{"compound": "mercury vanadium aluminum selenide (HgVAl4Se8)", "space_group": "No. 216", "method": "DFT-PBEsol", "net magnetization [Bohr magnetons per atom]": 0.21}
{"compound": "Hf3ZrO8", "space_group": "P-42m", "system": "-3% uniaxial strain along [001], other dimensions held", "method": "DFT-r2SCAN", "remark": "doubtful: two programs disagree under PBEsol", "reciprocal of the direction-averaged inverse hole effective mass [mₑ]": 1.927, "strain energy per atom [meV/atom]": 10.86, "tension-positive uniaxial stress [GPa]": -11.02}
{"compound": "hafnium titanate", "space_group": "No. 166", "method": "TASK", "calculated bandgap energy [eV]": 2.24, "experiment": "HfTiO4 (orthorhombic, Pbcn): optical gap = 3.42 eV (film, as deposited, indirect allowed transition, XPS Hf:Ti 0.48:0.52, optical absorption)"}
{"compound": "CdCl2-type nickel dichloride", "space_group": "No. 166", "system": "-3% (0001) biaxial strain", "method": "PET-OMat-S+D3(BJ) (machine-learned potential)", "lowest optical phonon frequency at Γ (imaginary shown as negative) [cm⁻¹]": 177.0}
{"compound": "PbZnSeTe", "space_group": "No. 160", "method": "DFT-PBEsol", "E_form [eV/atom]": -0.32}
{"compound": "rutile GeO2", "space_group": "P42/mnm", "system": "+1% biaxial strain in the (001) plane, other dimensions held", "method": "HSE06@PBE", "calculated direct gap Eg,dir [eV]": 3.200, "experiment": "unstrained GeO2 (rutile, P42/mnm): band gap = 4.6 eV (single crystal, spectroscopic ellipsometry)"}
{"compound": "lanthanum yttrium oxide (La5YO9)", "space_group": "No. 146", "system": "+3.6% equibiaxial strain in (0001), other strain components zero", "method": "SevenNet-0 (machine-learned potential)", "strain energy per atom [meV/atom]": 32.02, "mean in-plane stress (negative in compression) [GPa]": 7.388}
{"compound": "yttrium gallium nitride (Y3GaN4)", "space_group": "No. 156", "system": "P = 8 GPa", "method": "DFT-PBE", "relative change in volume ΔV/V0 [%]": -7.826}
{"compound": "GaScO3", "space_group": "R3m", "method": "mBJ", "CBM effective mass [mₑ]": 0.41}
{"compound": "zinc gallium aluminum oxide (Zn2Ga3AlO8)", "space_group": "No. 166", "method": "DFT-PBE", "reciprocal of the direction-averaged inverse hole effective mass [mₑ]": 2.033}
{"compound": "B4Sb2AsP", "space_group": "No. 111", "method": "DFT-PBE", "polycrystalline transverse sound velocity [km s⁻¹]": 4.443, "elastic-constant Debye temperature TD [K]": 583.8}
{"compound": "tin zinc oxide (SnZnO2)", "space_group": "No. 11", "method": "DFT (LDA)", "E_form [eV/atom]": -1.47}
{"compound": "indium gallium aluminum selenide (InGa5Al2Se8)", "space_group": "No. 156", "method": "PBE+D3(BJ)", "cell volume per atom [Å^3/atom]": 25.0}
{"compound": "gallium aluminum oxide (GaAlO3)", "space_group": "No. 148", "method": "PBE0", "calculated bandgap energy [eV]": 6.52, "experiment": "GaAlO3 (alloy, R-3c): band gap = 6.45 eV (film, XPS energy-loss onset)"}
{"compound": "rhombohedral BiFeO3", "space_group": "R3c", "system": "at 1.5 GPa", "method": "PBEsol+U", "cell volume per atom [Å^3/atom]": 12.0, "experiment": "BiFeO3 (R3c) at ambient pressure: volume = 12.40 Å³/atom (10 K, diffraction)"}
{"compound": "HfSnS2Se2", "space_group": "No. 156", "system": "-1.5% (0001) biaxial strain", "method": "PBE+D3(BJ)", "cell volume per atom [Å^3/atom]": 23.1}